Crystal	Symmetry	Case	Method	Remark	Volume [Å³ per atom]	measured
Sc2O3	Pbca	+1.2% biaxial strain in the (100) plane	r²SCAN	-	11.6	unstrained Sc2O3 (Ia-3): volume 11.89 Å³/atom (296 K, diffraction)
Cd7S5SeTe	No. 160	-	GGA-PBEsol	-	21.1	-
Co3AuSn6	R-3m	-	GGA-PBEsol	-	19.0	-
Ge3Sn3S4Se2	No. 12	-	PET-MAD-S 1.6 (machine-learned potential)	-	23.5	-
NiTaB	No. 63	-	BEEF-vdW	-	11.2	-
ilmenite-type ZnGeO3	-	-	GGA-PBEsol	-	9.9	-
Ti4HfSe5Te5	No. 156	-	rev-vdW-DF2	-	24.8	-
NiAlMo8Ta2	No. 2	-	EAM (force field)	-	15.8	-
Pd6FeMg	No. 42	-	EAM (force field)	-	15.0	-
Cu8CaBaSb4	No. 12	-	MACE-MPA-0 (machine-learned potential)	-	20.6	-
Ni3Ti	No. 166	-	PET-OMat-S (machine-learned potential)	-	11.7	Ni3Ti (P63/mmc): volume 11.67 Å³/atom (diffraction)
PtMnTe	No. 160	-0.5% uniaxial strain along [1-100]	GGA-PBEsol	-	20.2	-
C3Si7	Cm	+0.8% biaxial strain in the (001) plane	r²SCAN	-	13.7	-
SnInCu6	No. 187	-0.75% biaxial strain in the (0001) plane	optPBE-vdW	-	14.7	-
CuCd2ScTe4	I-42m	-	PET-MAD-S 1.6 (machine-learned potential)	-	32.6	-
Pt2TaSe4STe	No. 8	-	r²SCAN	-	23.5	-
Y2Sc2O	P4/mmm	-	MACE-MPA-0 (machine-learned potential)	-	21.9	-
CdMnOS	Pmmn	spins parallel	GGA-PBEsol	-	16.5	-
Ni2CuSrF8	No. 65	-	MACE-MPA-0 (machine-learned potential)	-	13.9	-
ScAuTe2	R-3m	-	r²SCAN	-	26.4	-
C34H44	No. 2	at 0.5 GPa	r²SCAN+D3(BJ)	doubtful: the cell isn't fully relaxed	7.8	C34H44 (P-1) at ambient pressure: volume 8.63 Å³/atom (223 K, diffraction)
GaCrZrC	No. 156	-	GGA-PBEsol	-	13.7	-
LaNiRuGe2	I-4m2	-	r²SCAN	-	18.1	-
Sn5Se2Te3	No. 71	-	GGA-PBEsol	-	29.2	-